Calculated properties

crystal  functional  cell volume per atom [Å³ per atom]  experiment
3R-silver aluminate  DFT-PBE  11.4  AgAlO2 (P63/mmc): volume = 11.09 Å³/atom (diffraction)